{"formula": "1T-iridium ditelluride", "xc": "r²SCAN", "DOS at the Fermi level [per eV per atom]": 0.603}
{"formula": "HF/trifluoroacetic acid at 240 °C and 1500 Pa", "xc": "Our DFT code (PBE-D3)", "remark": "the pressure is the additive's, beside 1,000 Pa of HF", "helper TS energy on nitride [eV]": -0.64, "additive-assisted fraction of the nitride etch rate": 0.76, "saddle point energy for additive-assisted oxide etching [eV]": 0.03, "log₁₀ of the etch rate R_nitride in nm·min⁻¹": 0.02, "log₁₀ of the selectivity S for nitride": 3.66}
{"formula": "CuTaTc2S4", "sg": "P-1", "xc": "r²SCAN", "heat of formation [eV per atom]": -0.80}
{"formula": "Pt/Co3/Pd1/Ag2 at −0.5% strain", "xc": "Quantum ESPRESSO (ultrasoft)", "workfunction [eV]": 4.77, "work of separation of the capping layer [J/m²]": 4.16}
{"formula": "BaRh4Ge4", "sg": "I4/m", "xc": "r²SCAN", "heat of formation [eV per atom]": -0.60}
{"formula": "Na2ZnCl4", "sg": "Fd-3m", "xc": "HSE", "calculated smallest direct gap [eV]": 5.70}
{"formula": "Pd(100)|MgO|NiO|NiO at −1.5% strain", "xc": "VASP (PBE+U)", "workfunction [eV]": 3.45, "ordering energy E_order [meV]": -187, "interfacial work of separation [J/m²]": -0.472}
{"formula": "GdCu5", "sg": "P6/mmm", "xc": "r²SCAN", "calculated band gap E_g [eV]": 0.00}
{"formula": "GaAs co-doped with 10^19 cm⁻³ Mg and 10^18.2 cm⁻³ Te and grown at 600 °C with an anion share of 0.55", "xc": "VASP (PBEsol)", "log10 of the hole concentration in cm⁻³": 18.93, "log10 dopant solubility [cm^-3]": 18.37, "supersaturation of the dopant [eV]": 0.0466}
{"formula": "Si, doped with 10^16 cm⁻³ Al and 10^18.6 cm⁻³ Sb, grown at 400 °C with 10^−3.5 bar of hydrogen", "xc": "VASP (PBEsol with hybrid band edges)", "log10 of the hole concentration in cm⁻³": 2.598, "acceptor level above the valence band maximum [eV]": 0.0327, "log10 dopant solubility [cm^-3]": 13.93, "supersaturation of the dopant [eV]": 0.517}
{"formula": "RhCu7", "sg": "Fm-3m", "xc": "r²SCAN", "V/N [Å3/atom]": 11.8}
{"formula": "ThTcRuP2", "sg": "I-4m2", "case": "(001) face", "xc": "the study of adsorption in BEEF-vdW (on RPBE's structures)", "BEEF-vdW ensemble uncertainty in the N adsorption energy [eV]": 0.23}
{"formula": "Si: silicon with 2 Pd and 1 H added, in charge state −1, structure beb3b3", "xc": "Our DFT code (PBEsol)", "E − E_initial [eV]": -0.28}
{"formula": "Sr3MgSnO6", "sg": "R-3c", "xc": "GGA-PBEsol", "calculated smallest direct gap [eV]": 3.72}
{"formula": "La2SnI2", "sg": "R-3m", "xc": "vdW-DF3-opt2", "V/N [Å3/atom]": 39.2}
{"formula": "Ba3In2N2", "sg": "Cmcm", "xc": "r2SCAN+rVV10", "magnetic moment [μB/atom]": 0.00}
{"formula": "breithauptite (nickel antimonide)", "case": "(20-21) face, no spin", "xc": "r2SCAN+rVV10", "WF [eV]": 4.71}
{"formula": "yttrium monochloride (YCl)", "sg": "R-3m", "xc": "r2SCAN+rVV10", "ρ [g cm⁻³]": 3.74, "E_hull (compound itself excluded from the hull) [meV atom⁻¹]": 42, "crystal binding energy relative to isolated atoms [eV per atom]": 4.64, "DOS at the Fermi level [per eV per atom]": 0.60}
{"formula": "Zn knocked out of GaN at −1% strain", "xc": "VASP (LDA)", "threshold electron beam energy for displacement damage [keV]": 363, "formation energy of the Frenkel defect [eV]": 8.54, "recombination barrier [eV]": 0.811, "relaxation volume of the pair [Å³]": 11.6}
{"formula": "Be4P6N12Te", "sg": "I-43m", "case": "(110) face", "xc": "r²SCAN", "remark": "may be polar", "specific surface energy [J/m²]": 1.95}
{"formula": "Sc2AlF9", "sg": "P-3m1", "case": "(10-10) surface", "xc": "r²SCAN", "specific surface energy [J/m²]": 0.89}
{"formula": "CsIr", "sg": "Cmcm", "case": "(010) face", "xc": "GGA-PBE", "WF [eV]": 1.63}
{"formula": "KCu3S2", "sg": "P-3m1", "xc": "r²SCAN", "ρ [g cm⁻³]": 3.49, "E_hull (compound itself excluded from the hull) [meV atom⁻¹]": -14, "crystal binding energy relative to isolated atoms [eV per atom]": 3.67, "lab value": "KCu3S2 (CsAg3S2 type, C2/m): density = 4.46 g/cm³ (X-ray density, X-ray diffraction)"}
{"formula": "Rb2GeS3", "sg": "C2/m", "xc": "r2SCAN+rVV10", "heat of formation [eV per atom]": -1.06}
{"formula": "GaAs:Be (40% GaSb, [Be] = 10^18.85 cm⁻³, growth temperature 500 °C, anion share 0.5)", "xc": "VASP (PBEsol with hybrid band edges)", "log10 of the hole concentration in cm⁻³": 18.85, "log10 of the compensating charge concentration in cm⁻³": 13.09, "supersaturation of the dopant [eV]": -0.172}
{"formula": "Sr2PdO3", "sg": "Immm", "xc": "r²SCAN", "V/N [Å3/atom]": 15.1, "lab value": "volume = 15.10 Å³/atom (diffraction)"}
{"formula": "Pr2SnO2S3", "sg": "Pnma", "xc": "HSE", "remark": "4f moments left out", "magnetic moment [μB/atom]": 0.00}
{"formula": "GaAlO3", "sg": "R3c", "xc": "r2SCAN's harmonic phonons", "ΔE_g(ZPR) at fixed lattice constants with r²SCAN phonons [meV]": -536, "electron–phonon band gap shift at 300 K from r2SCAN phonons, excluding thermal expansion [meV]": -607}
{"formula": "ThPt2", "sg": "I4/mmm", "case": "(112) surface", "xc": "r2SCAN+rVV10", "specific surface energy [J/m²]": 1.69}
{"formula": "SrIrO3 on AO-terminated BaZrO3 under −2% strain", "xc": "Our DFT code (PBE)", "EOT of the interfacial dead layer [Å of SiO₂]": 0.336, "interfacial work of separation [J/m²]": 2.97}
{"formula": "Pd(100) strained by −2% and exposed to Au at a flux of 0.1 ML/s at 330 K", "xc": "PBE hop and exchange barriers with kinetic Monte Carlo", "atoms exchanged into the seed [%]": 0.0}
{"formula": "ZnTe with 11% ZnSe, doped with 10^17.87 cm⁻³ P, grown at 1000 °C with anion share 0.27", "xc": "HSE (33% exact exchange)", "acceptor level above the valence band maximum [eV]": 0.0836}